DFT-r2SCAN gives tetragonal Mg1 O6 W2 (P4₂/mnm, No. 136) a heat of formation of -2.42 eV atom⁻¹.

r2SCAN+rVV10 gives NiAs-type magnesium telluride (P6₃/mmc, No. 194) a mass density of 4.85 g cm⁻³, an energy relative to competing phases of 23 meV atom⁻¹ and a cohesive energy (E_coh) of 3.17 eV atom⁻¹. In the lab, MgTe (phase not stated) shows a cohesive energy of 571 kJ/mol (heats of formation). In the lab, MgTe (wurtzite, P63mc) shows a density of 3.85 g/cm³.

DFT-r2SCAN predicts that Mg4Hf11N16 (I4/mmm) has a smallest principal value of ħω_p of 4.31 eV, a plasma frequency anisotropy ωp,mid/ωp,max along the principal axes of 1, a flat-surface solar absorptance of 52 %, a visible light transmittance of a film 200 nm thick of 17 %, a LSPR quality factor −ε′/ε″ (λ = 555 nm) of 0.00 and a reflectance at 555 nm of 11 %.

DFT-r2SCAN gives orthorhombic C12 Li1 Na1 (Pmmm, No. 47) a mass density of 2.15 g cm⁻³, an energy relative to competing phases of 29 meV atom⁻¹, a cohesive energy (E_coh) of 6.70 eV atom⁻¹ and an electronic density of states at the Fermi level N(EF) of 0.19 per eV per atom.

r2SCAN+rVV10 predicts that monoclinic Pb1 S8 Sr1 Ti2 Tl4 (P2, No. 3) has a mass density of 5.75 g cm⁻³, an energy relative to competing phases of 37 meV atom⁻¹ and a cohesive energy (E_coh) of 4.17 eV atom⁻¹.

DFT-r2SCAN gives Fe4GaAl3 (Pmmm) a net magnetization of 0.00 μB/atom.

HSE06+D3 predicts that rhombohedral platinous iodide (R-3, No. 148) has a cell volume per atom of 30.6 Å3/atom.

DFT-HSE06 gives cubic Ag3 Cu1 Mg4 Sb4 (P-43m, No. 215) (remark: without scattering by electrons; metallic, and in good metals electrons carry most of the heat; the lattice part leaves out scattering by electrons, so may be too high) a lattice contribution to the a-axis thermal conductivity at 300 K (HSE06 + BTE) of 2.45 W/mK, a lattice thermal conductivity κb at 300 K from HSE06 BTE calculations of 2.45 W/mK, a lattice thermal conductivity along the c axis at 300 K (BTE, HSE06) of 2.45 W/mK, an isotopically pure mean κL at 300 K (HSE06, BTE) of 2.46 W/mK and a largest principal value of the lattice thermal conductivity tensor at 300 K (HSE06, phonon BTE) of 2.45 W/mK.

DFT-HSE06 predicts that tetragonal In1 Na1 Te2 (I-42d, No. 122) has a calculated direct band gap of 2.10 eV.

DFT-r2SCAN predicts that monoclinic bismuth monophosphide (C2/m, No. 12) has a mass density of 6.61 g cm⁻³ and an electronic density of states at the Fermi level N(EF) of 0.213 per eV per atom.

DFT-r2SCAN predicts that a (11-21) slab of hexagonal C6 Re1 W5 (P-62m, No. 189) has a surface formation energy of 3.90 J/m2.

DFT-r2SCAN gives the (001) surface of PdB5P7O26 (P2) (remark: may be polar) a surface formation energy of 1.89 J/m2.

r2SCANh predicts that orthorhombic dizinc titanate (Imma, No. 74) has a calculated band gap of 2.82 eV. Experiment gives Zn2TiO4 (cubic inverse spinel, Fd-3m) an optical gap of 3.44 eV (direct Tauc plot, phase assigned within multiphase powder, diffuse reflectance Tauc plot).

DFT-r2SCAN gives BeSiO3 (R-3c) a heat of formation of -2.75 eV atom⁻¹.

DFT-r2SCAN gives a (22-1) slab of monoclinic Cd3 S1 Te2 (Cc, No. 9) a surface formation energy of 0.40 J/m2.

DFT-PBEsol gives a (210) slab of cubic Al2 Rh1 Ru1 (Fm-3m, No. 225) a vacuum work function of 4.41 eV.

strained cells' stresses (r2SCAN+rVV10) predicts that monoclinic Cs1 Ga4 Na3 Sb16 (Pm, No. 6) (temperature: 600, bands: hse06, carriers: electrons, doping: 19) has an AMSET input longitudinal modulus of 48 GPa.

DFT-HSE06 gives cubic trisodium hexafluorochromate (Ia-3, No. 206) a cell volume per atom of 13.3 Å3/atom. In experiments on Na3CrF6 (P21/c), the volume is 12.39 Å³/atom (diffraction).

a thermal average over PBEsol's bands (fitted to HSE06's) gives trigonal Ge1 In1 Se1 (P-3m1, No. 164) (carriers: electrons) a HSE06 conductivity effective mass of electrons of 0.095 m_e.

r2SCAN+rVV10 predicts that a (001) slab of orthorhombic As1 Cs1 In2 Sb1 (Pnma, No. 62) has a surface formation energy of 0.38 J/m2.

r2SCAN+rVV10 gives a (100) slab of orthorhombic In1 K5 S4 (Pbca, No. 61) (remark: perhaps lowered by a distortion) a surface formation energy of 0.33 J/m2.

DFT-r2SCAN predicts that rhombohedral Ca3 La4 S5 Si4 (R-3m, No. 166) has a net magnetization of 0.00 μB/atom.

DFT-HSE06 gives rhombohedral Be5 Ga2 N2 S5 (R3m, No. 160) a HSE06 Fermi surface complexity factor for electrons of 1.2, a HSE06 electron effective mass along the lightest direction of 0.28 m_e, a HSE06 electron effective mass along the heaviest direction of 2.31 m_e, a smallest HSE06-calculated vertical energy difference between the electron band and the next band near the CB edge of 1.55 eV, an assured Fermi surface complexity factor for electrons from HSE06 of 1.2 and an assured electron density-of-states effective mass (HSE06) of 0.45 m_e.

DFT-r2SCAN predicts that a (110) slab of monoclinic Al2 Ge1 O6 Sr1 (P2₁/c, No. 14) has a surface formation energy of 0.91 J/m2.

DFT-r2SCAN predicts that rhombohedral Fe8 Sn1 (R-3, No. 148) has a mass density of 8.26 g cm⁻³, an energy relative to competing phases of 24 meV atom⁻¹, a cohesive energy (E_coh) of 4.49 eV atom⁻¹ and an electronic density of states at the Fermi level N(EF) of 0.51 per eV per atom.

DFT-r2SCAN predicts that hexagonal B3 Be1 Zr2 (P-6m2, No. 187) has a bulk modulus B0 of 209 GPa.

DFT-HSE06 predicts that monoclinic Cs1 O7 P2 Sb1 (C2, No. 5) has a calculated band gap of 5.81 eV.

DFT-r2SCAN gives Ba6Bi7O21 (R-3) a reflectance contrast between polarisations at 633 nm of 1 points, a mean interband contribution to Im ε between 800 and 2500 nm of 2.8, a volume-normalized absorption cross-section of a small spherical particle in water, averaged over λ = 700–1350 nm of 37.3 μm² per μm³ and a volume-normalized absorption cross-section of a small spherical particle in water, averaged over λ = 400–700 nm of 8.5 μm² per μm³.

PBE0 predicts that cubic Mg2 O8 Ti3 (P4₃32, No. 212) has a calculated band gap of 6.02 eV.

DFT-PBEsol gives rhombohedral In7 O12 Sn1 (R-3, No. 148) a phonon contribution to the resistivity at T = 300 K along the best-conducting axis of 10.09 uOhm cm, a resistivity anisotropy ρ_max/ρ_min of 1.03, a phonon-limited electrical resistivity at 77 K from the Ziman formula of 0.30 uOhm cm, a phonon-limited temperature coefficient of resistivity α (300 K) of 0.535 % per K, an electron momentum relaxation time at 300 K (Drude model) of 57.1 fs and a plasma frequency (PBEsol) of 2.89 eV.

DFT-r2SCAN predicts that tetragonal Al1 Fe1 Ge1 (I4mm, No. 107) has a max. atomic moment of 1.56 μ_B, a magnetisation μ0M of 0.00 T, a Fermi-level spin polarization magnitude of 0.00 % and a ferromagnetic stabilization energy relative to the lowest competing magnetic order of -16 meV per magnetic atom.

DFT-r2SCAN predicts that tetragonal Li4 Mg1 N20 Zr15 (I4/m, No. 87) has a reflectance contrast between polarisations at 633 nm of 11 points, a mean interband contribution to Im ε between 800 and 2500 nm of 4.6, a volume-normalized absorption cross-section of a small spherical particle in water, averaged over λ = 700–1350 nm of 27.7 μm² per μm³ and a volume-normalized absorption cross-section of a small spherical particle in water, averaged over λ = 400–700 nm of 11.1 μm² per μm³.